Pb2Bi2Se5 (space group P-3m1) was studied in r2SCAN+rVV10 (remark: without LO-TO splitting), where its highest phonon wavenumber at q = 0 (without LO–TO splitting) equals 174 cm⁻¹. Within PET-OMAD-S+D3(BJ) (machine-learned potential), Mg2SnSiN4 (space group I-4) (remark: without LO-TO splitting) is found to have a highest phonon wavenumber at q = 0 (without LO–TO splitting) of 773 cm⁻¹. MgCdGa4O8 (space group F-43m) was studied in GFN1-xTB (tight binding) (remark: without LO-TO splitting), where its highest phonon wavenumber at q = 0 (without LO–TO splitting) equals 542 cm⁻¹. Within MACE-MPA-0 (machine-learned potential), SbFeO3 (space group R3m) (remark: not the ground state; without LO-TO splitting) is found to have a highest phonon wavenumber at q = 0 (without LO–TO splitting) of 599 cm⁻¹. Pb4SSe3 (space group P4/mmm) ([001] axis strained uniaxially by -4.5%) was studied in PET-OMat-S (machine-learned potential) (remark: without LO-TO splitting), where its highest phonon wavenumber at q = 0 (without LO–TO splitting) equals 218 cm⁻¹. Ag3ClBr2 (space group P-3m1) was studied in PBE+D4 (remark: without LO-TO splitting), where its highest phonon wavenumber at q = 0 (without LO–TO splitting) equals 167 cm⁻¹. Within bond-order (force field), Cd2ZnTe3 (space group I-4m2) ([001] axis strained uniaxially by -1%) (remark: without LO-TO splitting) is found to have a highest phonon wavenumber at q = 0 (without LO–TO splitting) of 235 cm⁻¹. Sr2InPS6 (space group Pmm2) was studied in PET-OMat-S (machine-learned potential) (remark: without LO-TO splitting), where its highest phonon wavenumber at q = 0 (without LO–TO splitting) equals 478 cm⁻¹. NbAg7 (space group Im-3m) was studied in PET-MAD-S 1.6 (machine-learned potential) (remark: without LO-TO splitting), where its highest phonon wavenumber at q = 0 (without LO–TO splitting) equals 182 cm⁻¹. Within PBE+D3(BJ), zinc-blende InSb (space group F-43m) (-2% uniaxial strain along [001]) (remark: without LO-TO splitting) is found to have a highest phonon wavenumber at q = 0 (without LO–TO splitting) of 175 cm⁻¹. As measured, unstrained InSb (F-43m) has a highest zone-centre phonon of 184.8 cm⁻¹. Pd4GeSi3 (space group Pm) was studied in SevenNet-l3i5 (machine-learned potential) (remark: without LO-TO splitting), where its highest phonon wavenumber at q = 0 (without LO–TO splitting) equals 329 cm⁻¹. Within vdW-DF-cx, ZnGeN2 (zinc germanium nitride) (space group P-6m2) (remark: without LO-TO splitting) is found to have a highest phonon wavenumber at q = 0 (without LO–TO splitting) of 661 cm⁻¹. Measurements on ZnGeN2 (Pna21) find a highest zone-centre phonon of 785.9 cm⁻¹ (single crystal, polarized micro-Raman). Within DFT (PBE), rhombohedral barium titanate (space group R3m) ([0001] axis strained uniaxially by -1%) (remark: without LO-TO splitting) is found to have a highest phonon wavenumber at q = 0 (without LO–TO splitting) of 530 cm⁻¹. Experiment gives unstrained BaTiO3 (R3m) a highest zone-centre phonon of 522 cm⁻¹ (single crystal, Raman scattering). SiGe (space group R-3m) (-1% biaxial strain in the (0001) plane) was studied in PET-MAD-S 1.6 (machine-learned potential) (remark: without LO-TO splitting), where its highest phonon wavenumber at q = 0 (without LO–TO splitting) equals 471 cm⁻¹. Experiment gives Si0.5Ge0.5 (diamond-type random alloy, Fd-3m) a highest zone-centre phonon of 490 cm⁻¹ (film, 300 K, Raman scattering). Within DFT (PBEsol), wurtzite HgTe (space group P63mc) (+1.5% biaxial strain in the (11-20) plane, other dimensions held) (remark: without LO-TO splitting) is found to have a highest phonon wavenumber at q = 0 (without LO–TO splitting) of 127 cm⁻¹. Experimentally, HgTe (zinc blende, F-43m) has a highest zone-centre phonon of 116 cm⁻¹ (film, 1.5 K, resonant Raman scattering). Pd3Au3Sn2 (space group R-3m) was studied in PET-OMat-S (machine-learned potential) (remark: without LO-TO splitting), where its highest phonon wavenumber at q = 0 (without LO–TO splitting) equals 170 cm⁻¹. CdGeCS (space group Pmm2) (cell parameters taken from ZnGeCS) was studied in DFT (PBEsol) (remark: without LO-TO splitting), where its highest phonon wavenumber at q = 0 (without LO–TO splitting) equals 821 cm⁻¹. A nanosheet of InGaS2 (cell parameters taken from InGaSe2) was studied in DFT (PBE) (remark: without LO-TO splitting), where its highest phonon wavenumber at q = 0 (without LO–TO splitting) equals 285 cm⁻¹. Sr2TiRuO6 (space group I4/m) was studied in DFT (PBE) (remark: without LO-TO splitting), where its highest phonon wavenumber at q = 0 (without LO–TO splitting) equals 766 cm⁻¹. BaSrZrTiO6 (space group Pmm2) was studied in SevenNet-l3i5 (machine-learned potential) (remark: without LO-TO splitting), where its highest phonon wavenumber at q = 0 (without LO–TO splitting) equals 750 cm⁻¹. Within DFT (PBE), CaMgS2 (space group R-3m) (cell parameters taken from SrMgS2) (remark: doubtful; without LO-TO splitting) is found to have a highest phonon wavenumber at q = 0 (without LO–TO splitting) of 365 cm⁻¹. ZrNb7N8 (space group Cmmm) was studied in PET-OMAD-S (machine-learned potential) (remark: without LO-TO splitting), where its highest phonon wavenumber at q = 0 (without LO–TO splitting) equals 624 cm⁻¹. Within DFT (PBEsol), rock-salt zirconium monosulfide (remark: without LO-TO splitting) is found to have a highest phonon wavenumber at q = 0 (without LO–TO splitting) of 261 cm⁻¹. Within SevenNet-0 (machine-learned potential), SrVBi2 (space group I4/mmm) (remark: without LO-TO splitting) is found to have a highest phonon wavenumber at q = 0 (without LO–TO splitting) of 175 cm⁻¹.